Simulation summary

According to PET-OMat-S (machine-learned potential), LaBiIn$_{2}$O$_{6}$ (No. 164) (under biaxial strain of -0.8% in the (0001) plane) has a volume of 15.8 Å³/atom.
At the DFT-PBE level, cubic rhodium silicide (No. 198) shows a volume of 13.1 Å³/atom. Measurements on RhSi (P21/c) find a volume of 13.04 Å³/atom (diffraction).
At the PET-OMAD-S+D3(BJ) (machine-learned potential) level, Hg$_{6}$S$_{2}$Se$_{3}$Te (No. 156) (under biaxial strain of +1% in the (0001) plane) shows a volume of 27.8 Å³/atom.
At the PET-OMat-S (machine-learned potential) level, rock-salt lead telluride (No. 225) (under biaxial strain of +0.5% in the (001) plane) shows a volume of 35.8 Å³/atom. Experiment gives unstrained PbTe (Fm-3m) a volume of 29.18 Å³/atom (diffraction).
At the GFN1-xTB (tight binding) level, ordered In$_{0.75}$Ga$_{0.25}$N (No. 8) (under biaxial strain of -1.2% in the (100) plane) shows a volume of 15.9 Å³/atom.
At the PET-MAD-S 1.6 (machine-learned potential) level, SrPSe$_{3}$ (No. 14) (under biaxial strain of -1.5% in the (001) plane) shows a volume of 26.9 Å³/atom. In experiments on unstrained SrPSe3 (P21/c), the volume is 26.68 Å³/atom (diffraction).
At the PET-OMat-S (machine-learned potential) level, Pb3C2Ge (P3m1) shows a volume of 23.5 Å³/atom.
At the DFT-PBE level, ordered Ga$_{0.4}$Al$_{0.6}$P$_{0.4}$As$_{0.6}$ (No. 8) (under biaxial strain of +1.2% in the (001) plane) shows a volume of 22.8 Å³/atom.
According to PBE+D3(BJ), MgGeN2 (P-6m2) has a volume of 11.1 Å³/atom.
According to DFT-PBEsol, cubic cesium lead chloride (No. 221) has a volume of 35.5 Å³/atom. When it is measured, the volume is 35.22 Å³/atom (diffraction).
According to DFT-PBEsol, Mn$_{3}$Ga (No. 221) has a volume of 11.6 Å³/atom.
At the SevenNet-l3i5 (machine-learned potential) level, Ni2GeSi (Pmc21) (-3% biaxial strain in the (001) plane) shows a volume of 12.6 Å³/atom.